With HSE06@PBE, we obtain for Ga₂SeS (P3m1, No. 156) (+1% uniaxial strain along [1-100]) a computed lowest direct bandgap of 1.778 eV.
Calculations on rubidium tin oxide (Rb₂SnO₂) (P2₁2₁2₁, No. 19) (-1.5% biaxial strain in the (001) plane, other dimensions held) with PET-OMat-S+D3(BJ) (machine-learned potential) (remark: without LO-TO splitting) yield a highest phonon wavenumber at q = 0 (without LO–TO splitting) of 580 cm-1.
With PET-MAD-S 1.6 (machine-learned potential), we obtain for tungsten molybdenum oxide (WMoO₆) (P4/nmm, No. 129) (at 5 GPa) a V/N of 13.5 Å^3/atom.
Calculations on YSc4AlN6 (Cm) with DFT-PBEsol yield a formation enthalpy of -1.81 eV/atom.
Calculations on the Pt-Ni compound PtNi₅ (Cmmm, No. 65) (+1% uniaxial strain along [001]) with DFT-PBE yield a V/N of 11.8 Å^3/atom.
With PET-OMat-S+D3(BJ) (machine-learned potential), we obtain for Pb₃HgS₃Se (Pm, No. 6) a formation enthalpy of -0.38 eV/atom.
Calculations on Pb2ZrTiO6 (P4mm) (-1% uniaxial strain along [110]) with DFT-PBE yield a computed E_g of 2.40 eV.
Calculations on the Co-Fe-Ni compound CoFe₂Ni (Cmmm, No. 65) with EAM (force field) yield a V/N of 11.4 Å^3/atom.
Calculations on the Co-Ni compound Co₅Ni (P2/m, No. 10) with DFT-PBEsol yield a unit-cell parameter a of 4.252 angstrom, a cell length b of 2.442 angstrom, a c of 5.995 angstrom, a density ρ of 9.427 g/cm3, a mean distance to the closest neighbouring atom of 2.435 angstrom and a β (conventional cell) of 90.26 degrees.
With DFT-r2SCAN, we obtain for 10H-zinc sulfide (started as P63mc) a V/N of 19.6 Å^3/atom. Experimentally, it has a volume of 19.76 Å³/atom (10-layer polytype, diffraction).
Calculations on MgZn3O4 (P1) (Cm order with 42% unlike pairs) with DFT-PBEsol yield a V/N of 11.9 Å^3/atom.
With DFT-PBEsol, we obtain for niobium molybdenum oxide (Nb₃MoO₈) (Cmmm, No. 65) (-3% biaxial strain in the (100) plane) (remark: doubtful: it relaxed to a cell whose proportions differ from the given one's by over 8%) a V/N of 10.9 Å^3/atom.